1. Mo₃CoB₃ (Cmcm): DFT (r2SCAN) cell volume per atom 10 Å³ per atom
2. La6CNI3 (C2): r2SCAN+rVV10 cell volume per atom 29 Å³ per atom
3. TaNiSi (Pnma): DFT-PBE calculated energy band gap 0.0 eV
4. CsSnI₃ (P6₃/mmc): r2SCAN+rVV10 cell volume per atom 46 Å³ per atom; vs measured: CsSnI3 (Pnma): volume = 43.59 Å³/atom (300 K, diffraction)
5. Sr₂Mn₃P₃F (P4/nmm): r2SCAN+rVV10 cell volume per atom 19 Å³ per atom
6. Tl₂O₃ (R-3m): hybrid DFT (HSE06) calculated minimum direct band gap 0.76 eV; vs measured: Tl2O3 (avicennite, Ia-3): band gap = 1.6 eV
7. LuBiCl6 (P312): hybrid DFT (HSE06) total magnetic moment per atom 0.0 μB per atom
8. P₄O₉ (R-3): r2SCAN+D4 E_f -2.0 eV/atom
9. OsO2 (P42/mnm): DFT (r2SCAN) ρ 11.59 g/cm³, energy above the lowest-energy combination of other phases -33 meV/atom, cohesive energy of the solid 5.65 eV/atom, N(EF) 0.35 per eV per atom; vs measured: density = 11.44 g/cm³ (rutile, X-ray density), cohesive energy = 5.47 eV per atom (heats of formation)
10. ZrAlGe (Cmcm): DFT (r2SCAN) E_f -0.6 eV/atom
11. KCeGeSe₄ (P2₁): DFT (r2SCAN) E_f -1.4 eV/atom
12. sodium vanadium jarosite (NaV₃(SO₄)₂(OH)₆): r2SCAN+U (remark: the magnetic order is undecided) total magnetic moment per atom 0.2 μB per atom